hexagonal Sc4GaC2Sb [P-6m2] / r²SCAN / volume 18 Å³ per atom
chalcopyrite CuGaSe2 / HSE / volume 22 Å³ per atom; vs measured: volume = 21.76 Å³/atom (293 K, diffraction)
Sr2GeO4 [I4/mmm], +2% biaxial strain in the (001) plane / rigid-ion Morse (force field) / volume 13 Å³ per atom
monoclinic In2ZnZrN4 [Pm] / GGA-PBEsol / volume 15 Å³ per atom
cubic YNi4In [F-43m] / AM05+U / volume 14 Å³ per atom
trigonal ordered Mg0.5Hg0.5Se0.75Te0.25 [P3m1] / HSEsol / volume 29 Å³ per atom
orthorhombic ordered Sn0.5Ge0.5 [Pmna] / AM05 / volume 29 Å³ per atom
rhombohedral CrMo3Ru2 [R-3m] / TM / volume 15 Å³ per atom
tetragonal Pd5SiP [P4/mmm] / PET-OMat-S (machine-learned potential) / volume 15 Å³ per atom
monoclinic Ba2SrPbTe2S2 [P2/m] / GGA-PBEsol / volume 34 Å³ per atom
tetragonal BaCu2GaGe [I-4m2] / r²SCAN / volume 21 Å³ per atom
monoclinic Cd2MnI5Cl [Cm] / LDA / volume 30 Å³ per atom
monoclinic Cs2HgBr3Cl [Cm] / HSE / volume 40 Å³ per atom
Si5Se7 [C2/m] / LDA / volume 20 Å³ per atom
cubic inverse perovskite Ca3GeO, at 8 GPa / BLYP / volume 20 Å³ per atom; vs measured: Ca3GeO (Pm-3m) at ambient pressure: volume = 21.14 Å³/atom (diffraction)
tetragonal PtMn [P4/mmm], +2.25% biaxial strain in the (110) plane / r²SCAN / volume 15 Å³ per atom; vs measured: unstrained PtMn (P4/mmm): volume = 14.66 Å³/atom (diffraction)
tetragonal ordered Fe3Al0.5Ga0.5Si2 [I4/mmm] / HSE / volume 10 Å³ per atom
Ti2AlN [P63/mmc] / HSE / volume 13 Å³ per atom
rhombohedral NaTlSe2 [R3m] / r²SCAN / volume 26 Å³ per atom
YScC [P2/m], +0.8% uniaxial strain along [010] / HISS+SOC / volume 20 Å³ per atom
tetragonal ordered YSc0.5In0.5N2 [I4/mmm] / GGA-PBEsol / volume 13 Å³ per atom
K2CsOBr [P4/mmm] / LDA / volume 29 Å³ per atom
D022 NbAl3 [I4/mmm], -0.8% biaxial strain in the (110) plane / SCAN+rVV10 / volume 15 Å³ per atom
hexagonal SrMgNI [P6_3mc] / r²SCAN / volume 22 Å³ per atom